Simulation summary

| Formula | Space group | Case | experiment | Theory | Remark | Result |
|---|---|---|---|---|---|---|
| triclinic CaGe₂O₅ | - | barium-on-calcium substitution (Ba_{Ca}), 1 in 4 | - | r2SCAN | - | theoretical widest gap near the Fermi level 3.241 eV; theoretical gap between filled and empty levels 3.241 eV |
| Ca2Ru3O8 | P1 | V substituting for Ru (site 2 of 3), 1 in 6 | - | r2SCANh | - | theoretical widest gap near the Fermi level 1.165 eV; theoretical gap between filled and empty levels 1.165 eV; net spin moment of the cell 5 μB; largest spin moment on one atom 1.309 μB |
| Na₂SiTeO₆ | R3 | tantalum-on-tellurium substitution (Ta_{Te}), 1 in 4 | - | TASK | - | theoretical widest gap near the Fermi level 4.676 eV; theoretical gap between filled and empty levels 0.342 eV |
| Ga₃AlAs₃Sb | R3m | neutral antimony-on-arsenic antisite defect (Sb_{As}) (site 2 of 6), 48-atom cell | - | HISS+SOC | - | theoretical widest gap near the Fermi level 0.534 eV; theoretical gap between filled and empty levels 0.534 eV |
| TiCu₃O₄ | P2/m | - | TiCu3O4 (phase not stated): optical gap 2.15 eV ((Ahν)^1/2 plot, UV-Vis DRS Tauc plot) | r2SCAN+D3(BJ) | - | theoretical widest gap near the Fermi level 0.411 eV; theoretical gap between filled and empty levels 0.411 eV |
| Ni4ZnO5 | C2/m | neutral O vacancy (next to 4 Ni and 2 Zn), 30-atom cell | - | HSE12s | not the ground state; doubtful | theoretical widest gap near the Fermi level 1.933 eV |
| Hf₂ZrS₄Se₂ | P3̄m1 | - | - | r2SCAN | - | theoretical widest gap near the Fermi level 0.425 eV; theoretical gap between filled and empty levels 0.425 eV |
| CsSbF₄ | C2 | chlorine-on-fluorine substitution (Cl_{F}) (1-fold site), 1 in 16 | - | r2SCAN | - | theoretical widest gap near the Fermi level 4.701 eV; theoretical gap between filled and empty levels 4.701 eV |
| KSe | P-62m | neutral Se vacancy (site 1 of 2), 36-atom cell | - | HSE06 | - | theoretical widest gap near the Fermi level 1.772 eV; theoretical gap between filled and empty levels 1.772 eV |
| delafossite CuAlO₂ | R3̄m | indium-on-copper substitution (In_{Cu}), 1 in 7 | - | DD-RSH-CAM | - | theoretical widest gap near the Fermi level 2.370 eV; theoretical gap between filled and empty levels 2.370 eV |
| Ag₂SO₃ | P2₁/c | bismuth-on-sulfur substitution (Bi_{S}), 1 in 8 | undoped Ag2SO3 (P21/c): optical gap 3.31 eV (powder, UV-vis diffuse reflectance) | HSE06 | doubtful: the cell isn't fully relaxed | theoretical widest gap near the Fermi level 2.188 eV; theoretical gap between filled and empty levels 1.212 eV; net spin moment of the cell 1 μB; largest spin moment on one atom 0.285 μB |
| MgZnGa₄O₈ | C2/m | neutral oxygen monovacancy (V_{O}) (next to 3 Ga and 1 Mg), 28-atom cell | undoped MgZnGa4O8 (alloy, Fd-3m): band gap 4.75 eV (optical absorption) | DD-RSH-CAM | - | theoretical widest gap near the Fermi level 3.206 eV; theoretical gap between filled and empty levels 3.206 eV |
| Sn₅S₆Se₄ | - | two-dimensional (2D) nanosheet | - | r2SCAN+rVV10 | - | theoretical widest gap near the Fermi level 1.315 eV; theoretical gap between filled and empty levels 1.315 eV |
| YRhZn4 | F-43m | La substituting for Y, 1 in 4 | - | PBEsol | - | theoretical widest gap near the Fermi level 0.260 eV; theoretical gap between filled and empty levels 0.260 eV |
| Ga5AlAs4Sb2 | P3m1 | - | - | HISS+SOC | - | theoretical widest gap near the Fermi level 0.366 eV; theoretical gap between filled and empty levels 0.366 eV |
| Sn3PtS8 | R-3m | neutral S-on-Sn antisite, 24-atom cell | - | GAM | - | theoretical widest gap near the Fermi level 0.748 eV; theoretical gap between filled and empty levels 0.748 eV |
| AgInS₂ | R3m | neutral sulfur monovacancy (V_{S}) (6-fold site), 28-atom cell | undoped AgInS2 (phase not stated): band gap 1.9 eV (300 K, thermal gap) | DSH | - | theoretical widest gap near the Fermi level 1.585 eV; theoretical gap between filled and empty levels 1.585 eV |
| Cd₄Zn₂S₅Te | Cm | neutral cadmium monovacancy (V_{Cd}) (site 2 of 4), 24-atom cell | - | HSE06 | doubtful: the moment doesn't fit the electron count, so bands are partly filled on this k-mesh | theoretical widest gap near the Fermi level 1.917 eV; theoretical gap between filled and empty levels 0.000 eV; net spin moment of the cell 0.998 μB; largest spin moment on one atom 0.187 μB |
| zircon-type ScVO₄ | I4₁/amd | phosphorus-on-vanadium substitution (P_{V}), 1 in 6 | undoped ScVO4 (I41/amd): optical gap 3.49 eV (77 K, lowest band of the luminescence excitation spectrum) | r2SCAN | - | theoretical widest gap near the Fermi level 3.079 eV; theoretical gap between filled and empty levels 3.079 eV |
| t-LaNbO₄ | - | arsenic-on-niobium substitution (As_{Nb}), 1 in 10 | undoped LaNbO4 (monoclinic fergusonite, C2/c): band gap 4.35 eV (powder, UV-vis diffuse reflectance) | r2SCAN0 | - | theoretical widest gap near the Fermi level 6.900 eV; theoretical gap between filled and empty levels 6.900 eV |
| CuBS2 | I-42d | Bi substituting for Cu, 1 in 8 | undoped CuBS2 (I-42d): band gap 3.61 eV (powder, UV-Vis diffuse reflectance) | r2SCAN+rVV10 | doubtful: the moment doesn't fit the electron count, so bands are partly filled on this k-mesh | theoretical widest gap near the Fermi level 0.769 eV; theoretical gap between filled and empty levels 0.000 eV |
| Na₂PtSe₂ | Cmc2₁ | lithium-on-sodium substitution (Li_{Na}) (8-fold site), 1 in 12 | - | HISS | - | theoretical widest gap near the Fermi level 2.272 eV; theoretical gap between filled and empty levels 2.272 eV |
| AlBAs₂ | P4̄m2 | - | - | r2SCAN | - | theoretical widest gap near the Fermi level 0.833 eV; theoretical gap between filled and empty levels 0.833 eV |
| rhombohedral YOCl | - | bromine-on-chlorine substitution (Br_{Cl}), 1 in 8 | - | HSE06+D3(BJ) | - | theoretical widest gap near the Fermi level 5.656 eV; theoretical gap between filled and empty levels 5.656 eV |